chalcopyrite magnesium germanium phosphide
functional: r2SCAN meta-GGA
VRH shear modulus G: 35.73 GPa
Hill-averaged Young's modulus: 92.04 GPa
c11: 113.8 GPa
c12: 51.46 GPa
c13: 59.01 GPa
c33: 88.02 GPa

CaAg4P2 (space group R-3m)
functional: r²SCAN+SOC
density of states within about 0.2 eV of the Fermi energy: 0.079 states/eV per atom

Ti2TaCd (space group Fm-3m)
functional: rVV10
density of states within about 0.2 eV of the Fermi energy: 1.261 states/eV per atom
Fermi velocity averaged over the Fermi surface: 2.503 10⁵ m/s

LiAgTeBr6 (space group R3)
functional: LDA (VWN)
average electron effective mass: 0.89 m₀

In3Al2P4As (space group R3m)
functional: AM05
directionally averaged hole effective mass (harmonic mean): 0.213 m₀

Pb2Ge2SeTe3 (space group R-3m)
functional: MACE-MPA-0 (machine-learned potential)
bulk modulus B: 44 GPa

Cu2SnGeP4 (space group I-4)
functional: r²SCAN+D3(BJ)
density of states within about 0.2 eV of the Fermi energy: 0.475 states/eV per atom

Cs3Bi3Te2SSe3 (space group Cm)
functional: PET-OMat-S (machine-learned potential)
softest optical mode frequency at q = 0 (negative if unstable): 30.78 cm^-1

Sr2BiSb2 (space group Immm)
functional: PBEsol+SOC
density of states within about 0.2 eV of the Fermi energy: 0.380 states/eV per atom

TaVIr6Al4 (space group I4/mmm)
functional: DFT (PBEsol)
ΔH_f: -0.8 eV per atom

MoN (molybdenum mononitride) (space group R3m)
functional: r2SCAN meta-GGA
theoretical energy band gap: 0.0 eV
experiment: MoN (P63mc): band gap 0 eV (a metal, no gap)

CdGa2Se4 (space group P-42m)
functional: SCAN+rVV10
ΔH_f: -0.6 eV per atom

rock-salt indium phosphide (space group Fm-3m), -0.5% biaxial strain parallel to (110)
functional: GFN1-xTB (tight binding)
softest optical mode frequency at q = 0 (negative if unstable): 236.3 cm^-1

CsIO3 (cesium iodate) (space group Pmn2_1)
functional: PBE0-1/3+SOC
theoretical smallest direct gap: 5.821 eV
experiment: CsIO3 (R3m): band gap 4.2 eV (powder)

ZnAu2Al (space group P4/mmm)
functional: DFT-LDA
ΔH_f: -0.3 eV per atom

ZrSSe (space group R-3m)
functional: rev-vdW-DF2
remark: without LO-TO splitting
ω_max(Γ): 325 cm^-1